Hf2PdN (Cmcm), +3% uniaxial strain along [100], other dimensions held
functional: r2SCAN
mean distance to the nearest neighbour: 2.380 Å
shortest distance from Pd to its first shell of neighbours: 2.705 Å
longest distance from Pd to its first shell of neighbours: 3.402 Å

Ni2Ge (P-62m), -1% biaxial strain in the (0001) plane
functional: r2SCAN
strain normal to the (0001) plane: 1.998 %

C8H6N2O2Se4 (P-1)
functional: mTASK
hole mass (harmonic mean over directions): 0.615 m_e

Al2TaNbO8 (P-1)
functional: PBEsol
mean electron mass: 1.60 electron masses

AgGaTe2 (I-42d), +1% biaxial strain in the (001) plane
functional: PBEsol
energy relative to the unstrained cell: 0.876 meV/atom
mean in-plane stress, positive in tension: 0.507 GPa

In2Al4N3As3 (P3m1)
functional: PBEsol
volume: 17.7 Å³ per atom

2H delafossite CuAlO2
functional: G0W0+BSE
remark: doubtful: the reference from which the result counts may be unsound
binding energy of the lowest direct exciton: 0.565 eV

NbRe2S4Se2 (P3m1)
functional: rev-vdW-DF2
energy of formation: -0.53 eV per atom

LiAg3HfTe4 (P-43m)
functional: HSE06
energy of formation: -0.63 eV per atom

TiRhPtCu (Pmmm), at 4.5 GPa
functional: HSE06
density of states within about 0.2 eV of the Fermi level: 0.143 states/eV per atom

GeSi7C2 (Imm2)
functional: rMS-RPBEl
volume: 15.9 Å³ per atom

FeRh2S4 (P-1), +1% uniaxial strain along [001]
functional: PBEsol
longest distance from S to its first shell of neighbours: 2.483 Å
mean transverse strain: -0.236 %

Y3TaSe7 (Cmcm)
functional: PBEsol
computed band gap: 0.36 eV

BaFe4O7 (P63/m), +1.5% uniaxial strain along [1-100]
functional: r2SCAN
remark: not the ground state
volume: 13.5 Å³ per atom
measured: unstrained BaFe4O7 (P63/m): volume = 13.27 Å³/atom (diffraction)

SnTaMoS6 (P3m1), at 1.5 GPa
functional: PBEsol+DMFT
largest lasting moment of a d shell in the paramagnet: 0.218 μB
largest instantaneous moment of a d shell: 1.845 μB
mass enhancement of the quasiparticles: 1.086

RuNiPtAl (F-43m)
functional: PBEsol
density: 11.89 g/cm³
mean distance to the nearest neighbour: 2.587 Å
lattice constant a: 5.974 Å
mean distance from the Ni site to its 8 nearest neighbours: 2.587 Å